Calculated properties

Compound; Symmetry; System; Theory; Remark; Calculated E_gap [eV]; experiment
YLaO3; P3m1; -2.4% biaxial strain parallel to (11-20); r2SCAN meta-GGA; -; 4.44; -
WSTe; R3m; R3m ordering, 55% unlike pairs; revPBE; -; 0.88; -
LuLaO3; P3m1; -; GW (G0W0@PBE); doubtful: the result may have an error that comes from the set-up or the analysis; 4.32; LuLaO3 (perovskite, Pnma): optical gap = 5.6 eV
LiNiP2O7; C2; -; HSEsol; -; 1.47; -
AgInO2; P3m1; at 4 GPa; r2SCAN meta-GGA; -; 0.00; AgInO2 (R-3m) at ambient pressure: band gap = 2.0 eV
SnAuPt2; Fm-3m; -; DFT (PBEsol); -; 0.00; -
WO2F2; Pmc21; -1% biaxial strain parallel to (100); rev-vdW-DF2; -; 1.95; -
Li3PS2Se2; Fmm2; -; DFT-LDA; doubtful: it relaxed to a cell whose proportions differ from the given one's by over 8%; 1.25; -
Al2AsN; P4/mmm; -4.5% uniaxial deformation along [100], cell otherwise fixed; PBE+D3(BJ); -; 0.00; -
ZnTe; F-43m; -1% biaxial strain in the (001) plane; DFT (PBEsol); -; 1.29; unstrained ZnTe (zinc blende, F-43m): band gap = 2.25 eV
SnSi7C8; Cm; -; HSE06@PBE; -; 2.55; -
Sn2CGe; P3m1; -; LDA+SOC; -; 0.00; -
AlGaSb2; Pmc21; -; DFT (PBEsol); -; 0.45; -
InAgSr2O4; P4/mmm; -; HSE06@PBE; -; 2.43; -
ZnTlY3P4; P-43m; at 1 GPa; DFT-LDA; -; 0.72; -
ZrHfAl4C5; R3m; -1% biaxial strain parallel to (11-20); DFT-LDA; -; 0.00; -
Zn2MgSSe2; P3m1; -; r2SCAN meta-GGA; -; 2.27; -
NaLiBr2; P4/mmm; -; WC; -; 2.81; -
Al2CuRh; Fm-3m; -; AM05; -; 0.00; -
SnTiBa2O6; P4/mmm; +3% uniaxial deformation along [001], cell otherwise fixed; vdW-DF-cx; -; 1.74; -
Tl2BrI; P4/mmm; -; GW (G0W0@LDA); -; 2.47; -
HfGeO4; Pmmm; at 5 GPa; DFT-LDA; -; 1.14; -
ZnIr3N; Pm-3m; -; DFT (PBE); -; 0.00; -
Na2KCl3; Immm; -; DFT (PBEsol); -; 4.92; -
Tl4C2TeSe; R3m; -; HSE06 hybrid DFT; doubtful: the step to a band edge, which was taken from another method's bands, may not hold here; 0.00; -
InSbSeTe2; -; nanosheet; DFT (PBE); -; 0.58; -
Ca2BaF6; P-3m1; P-3m1 ordering, 33% unlike pairs; HSE06@PBE; -; 8.90; -
ZnPbNCl; P3m1; +1.5% biaxial strain parallel to (0001); HSE06@PBE; -; 2.01; -
PbBaF4; P4/nmm; -; HSE06@PBE; -; 5.33; -
Ag2Mg; Fd-3m; keeping the MgCu2 lattice; rVV10; -; 0.00; -
Pb3GeO4; Cm; -; DFT-LDA; -; 1.39; -
CdZn3O4; Cm; at 12 GPa; r2SCAN meta-GGA; -; 0.79; CdZn3O4 (alloy, P63mc): band gap = 2.46 eV (film, near-band-edge luminescence)